Benchmark for calcite-type ZnCO3

Highest zone-center phonon (calculated without LO-TO splitting). Calculations give 1363 cm⁻¹ with RPBE, 1417 cm⁻¹ with DFT (r2SCAN), 1362 cm⁻¹ with MACE-MPA-0 (machine-learned potential), 1420 cm⁻¹ with r²SCAN+D3(BJ)-ATM, 1433 cm⁻¹ with DFT-LDA, 1370 cm⁻¹ with DFT (PBE), 1390 cm⁻¹ with PET-MAD-S 1.6 (machine-learned potential), 1459 cm⁻¹ with hybrid DFT (HSE06), 1392 cm⁻¹ with PET-OMAD-S (machine-learned potential) and 1404 cm⁻¹ with DFT (PBEsol). Experiment gives 1408 cm⁻¹ (powder, Raman).

Lattice thermal conductivity at 300 K. Calculations give 4.24 W/(m K) with Boltzmann equation in the hybrid HSE06, by the Boltzmann equation in HSE06, 4.745 W/(m K) with PET-MAD-S 1.6 (machine-learned potential), 5.3 W/(m K) with DFT (r2SCAN), 4.743 W/(m K) with PET-OMAD-S (machine-learned potential), 5.27 W/(m K) with Boltzmann equation in r²SCAN and 5.192 W/(m K) with DFT (PBEsol). In the lab it is 2.56 W/(m K) (thermal conductivity, smithsonite, 298 K) and 3.31 W/(m K) (thermal conductivity, polycrystal, 99% dense, 308 K, measured on a machined disk).

Lattice constant a. Calculations give 4.652 Å with DFT (r2SCAN), 4.606 Å with DFT-LDA, 4.663 Å with AM05, 4.677 Å with LAK, 4.657 Å with hybrid DFT (HSE06), 4.665 Å with DFT (PBEsol), 4.656 Å with PBE0, 4.669 Å with vdW-DF-cx, 4.752 Å with BLYP, 4.641 Å with r²SCAN+D4, 4.643 Å with MS2, 4.694 Å with optB88-vdW, 4.64 Å with r²SCAN+rVV10 and 4.72 Å with DFT (PBE). Measurements give 4.64 Å (G0_1 type).